formula	symmetry	system	functional	remark	result	experimental value
triclinic FeCo$_{3}$Pd	P1	P1-type ordering	HSE12	-	theoretical band gap E$_{g}$ 0.00 eV	-
hexagonal Mn$_{3}$Si	P6$_{3}$/mmc	with the lattice vectors of Mn$_{3}$Ge	LDA	doubtful	MAE per atom (> 0 for easy axis) -0.085 meV atom⁻¹; MCA energy density (+ easy axis, − easy plane) -1.234 MJ/m³; orbital moment m$_{orb}$ of the most strongly magnetic element 0.010 Bohr magnetons	-
tetragonal Zr$_{3}$Fe$_{2}$Cu	P4/mmm	-	PBEsol	-	DOS within ~0.2 eV of E$_{F}$ 0.731 states/eV per atom	-
rhombohedral MgGeO$_{3}$	R3	-	r²SCAN	-	theoretical minimum direct energy gap 3.522 eV	MgGeO3 (Pbca): optical gap 5.68 eV (polycrystal, 295 K, diffuse reflectance)
trigonal BaPbAu$_{2}$As$_{2}$	P$\bar{3}$m1	-	EV93	-	DOS within ~0.2 eV of E$_{F}$ 0.144 states/eV per atom	-
tetragonal Ru$_{2}$PtNiAl$_{4}$	P4mm	-	MACE-MPA-0 (machine-learned potential)	-	lowest optical phonon frequency at Γ (imaginary shown as negative) 73.10 cm-1	-
VRuCoSi3	Pmm2	-	WC	doubtful: it includes the strain energy of another functional's geometry	enthalpy of formation -0.40 eV atom⁻¹	-
NdRh₆Ge₄	P-6m2	-	SevenNet-0 (machine-learned potential)	-	G$_{H}$ 41.10 GPa; isotropic Young's modulus in the Voigt–Reuss–Hill (VRH) scheme 114.0 GPa; C$_{11}$ 222.3 GPa; C$_{12}$ 144.6 GPa; C$_{13}$ 144.6 GPa; C$_{33}$ 205.3 GPa	-
cubic CrRh$_{3}$	Pm$\bar{3}$m	-2% isotropic strain within the (001) plane	r²SCAN	doubtful	cell volume per atom 13.4 Å3/atom	-
orthorhombic InAl$_{4}$P$_{4}$As	Imm2	-	GFN1-xTB (tight binding)	-	bulk modulus B 69 GPa	-
BaNaBiTe3	P21/m	-	r²SCAN	-	cell volume per atom 35.7 Å3/atom	-
trigonal TaNb$_{2}$MoCo$_{8}$	P3m1	under 5 GPa pressure	PET-OMat-S (machine-learned potential)	-	cell volume per atom 12.2 Å3/atom	-
rutile WO$_{2}$	P4$_{2}$/mnm	-0.5% isotropic strain within the (100) plane	OFR2	-	cell volume per atom 11.0 Å3/atom	unstrained WO2 (P21/c): volume 11.09 Å³/atom (diffraction)
bcc Sn	-	under 4.5 GPa pressure	HSE03	-	theoretical band gap E$_{g}$ 0.00 eV	Sn (α (gray tin), Fd-3m) at ambient pressure: band gap 0.0 eV (zero-gap)
orthorhombic ScOF	Pmmn	-	TPSS	doubtful	m$_{e}$* 1.84 mₑ	-
Au	-	+1.5% isotropic strain within the (111) plane	AM05	-	theoretical band gap E$_{g}$ 0.00 eV	unstrained Au (Fm-3m): band gap 0 eV (a metal, no gap)
orthorhombic Nb$_{5}$Ir$_{7}$	Pmm2	+1.2% isotropic strain within the (001) plane	r²SCAN	-	length of lattice vector a 2.860 Å; cell length b 13.88 Å; cell length c 4.786 Å; crystallographic density D$_{x}$ 15.82 g/cm3; average distance from each atom to its closest neighbor 2.747 Å; shortest center-to-vertex distance in the Ir coordination polyhedron 2.720 Å	-
tetragonal Mg$_{5}$NiIn	P4/mmm	+0.75% isotropic strain within the (001) plane	HSE06	-	theoretical band gap E$_{g}$ 0.00 eV	-
perovskite KZnF3	Pm-3m	+1.2% biaxial strain in the (110) plane	GW (G₀W₀@PBE)	-	theoretical band gap E$_{g}$ 7.45 eV	-
monoclinic BaAg$_{2}$PbSSe$_{3}$	Cm	with the lattice vectors of BaAg$_{2}$GeSSe$_{3}$	PBEsol	-	DOS within ~0.2 eV of E$_{F}$ 0.543 states/eV per atom	-
hexagonal TiO	P$\bar{6}$2m	+0.75% isotropic strain within the (0001) plane	PBEsol+DMFT	-	maximum PM-phase persistent d-shell moment 0.026 Bohr magnetons; maximum instantaneous local moment of a d shell 1.476 Bohr magnetons; quasiparticle mass enhancement 1.220	-
CSe2	Cmce	-	M06-HF	-	theoretical minimum direct energy gap 7.944 eV; median ħω of optical transitions 9.617 eV	-
trigonal Sb$_{3}$Ga$_{3}$N$_{5}$As	P3m1	under 3 GPa pressure	r2SCAN+D3(BJ)	-	cell volume per atom 16.3 Å3/atom	-
tetragonal TaMo$_{2}$B$_{2}$	P4/mbm	+1.6% isotropic strain within the (001) plane	r2SCAN+SOC	-	DOS within ~0.2 eV of E$_{F}$ 0.485 states/eV per atom; average of the two in-plane principal stresses (tension taken as positive) 9.356 GPa	-